According to LDA, Fe4ZnCaO8 (#160) has a density of states N(E) averaged over approximately E_F ± 0.4 eV of 0.523 states/eV per atom, a spin polarization near E_F of -19.85 % and a maximum spin magnetic moment on a single atom of 3.371 μ_B.
At the PW91 level, BiNaSe2 (#166) shows a calculated energy band gap of 1.10 eV.
According to PBE, MnP-type NiSi (Pnma) (-1.2% uniaxial strain along [001]) has a min. optical phonon freq. at Γ (imag. as negative) of 150.0 cm-1.
When CdTe (F-43m) is measured, the volume is 34.01 Å³/atom (diffraction). At the PBE level, CdTe (#194) shows a cell volume per atom of 29.1 A^3/atom.
At the PBE level, HgCd5S3Se3 (#8) (+3% biaxial (001) strain at constant perpendicular cell length) shows a hole conductivity effective mass (directional harmonic mean) of 0.131 m_e, a ΔE vs. the undeformed cell of 15.72 meV atom⁻¹ and an average in-plane normal stress (+ tensile, − compressive) of 2.750 GPa.
In the lab, SiC (F-43m) shows a formation enthalpy of -0.338 eV/atom (β, cubic, 298 K). At the PW91 level, 3C-SiC (#216) (remark: doubtful: it includes the strain energy of another functional's geometry) shows an E_f of -0.29 eV atom⁻¹.
According to PET-MAD-S 1.6 (machine-learned potential), ordered In0.75Ga0.25N (#12) (-0.8% biaxial strain parallel to (001)) has a ΔE vs. the undeformed cell of 1.667 meV atom⁻¹ and an average in-plane normal stress (+ tensile, − compressive) of -2.883 GPa.
At the PBE level, BeLiAs (#194) (in the LiBeSb lattice) shows a mean NN distance of 2.621 Å and an average As-site bond length (3 nearest neighbors) of 2.377 Å.
According to PET-OMAD-S (machine-learned potential), ordered Si0.5Sn0.5 (#8) (-1.5% biaxial strain parallel to (001)) has a ΔE vs. the undeformed cell of 3.455 meV atom⁻¹ and an average in-plane normal stress (+ tensile, − compressive) of -1.384 GPa.
At the PET-OMat-S (machine-learned potential) level, Si2GeSn (P-4m2) shows a min. optical phonon freq. at Γ (imag. as negative) of 78.86 cm-1.
At the PBEsol level, Ti2Si3C5 (#156) shows a hole conductivity effective mass (directional harmonic mean) of 1.708 m_e.
At the PBEsol level, ZnCaRb2F6 (#123) shows an electron band mass of 0.55 m_e.